Simulation summary

compound	symmetry	case	theory	remark	average volume per atom [Å³/atom]	measured
hexagonal PbGe3	P6_3mc, hexagonal	-	PBE	-	28	-
hexagonal BaTiO3	P6_3/mmc, hexagonal	-	PET-OMat-S (machine-learned potential)	-	15	BaTiO3 (R3m): volume = 12.84 Å³/atom (diffraction)
simple cubic Sn	-	-	r2SCAN	-	29	Sn (I41/amd): volume = 27.06 Å³/atom (298 K, diffraction)
LuNiCuAs	I41/amd	-	PBE	-	16	-
hexagonal SiNiGe	P6_3/mmc, hexagonal	-	LDA	-	13	-
monoclinic Sb4SSe2Te3	Cm, monoclinic	-1% (001) biaxial strain	PBE+D3(BJ)	-	28	-
Heusler VMn2Al	Fm-3m, cubic	-	PBEsol	doubtful	12	-
orthorhombic LiHS	Ama2, orthorhombic	-	r2SCAN	-	16	volume = 15.90 Å³/atom (diffraction)
B2Al3AsSb4	Imm2	-	PBE	-	24	-
monoclinic Hf2Zr5N7	C2/m, monoclinic	-	PBE	-	12	-
monoclinic HgCd5Te6	Cm, monoclinic	-	r2SCAN	-	35	-
cubic Ca3ZnO4	Pm-3m, cubic	-	rigid-ion Morse (force field)	-	13	-
Sr2GeMnO6	P-3m1	at 3 GPa	MACE-MPA-0 (machine-learned potential)	not the ground state	13	-
K2Hg3Te4	P-43m	at 1 GPa	PBEsol+D3(BJ)	-	34	-
V3Sb2	R-3m	-1% biaxial strain in the (0001) plane	r2SCAN	-	18	-
monoclinic HfNbN2	C2/m, monoclinic	+1.2% uniaxial deformation along [100]	PBE	-	11	-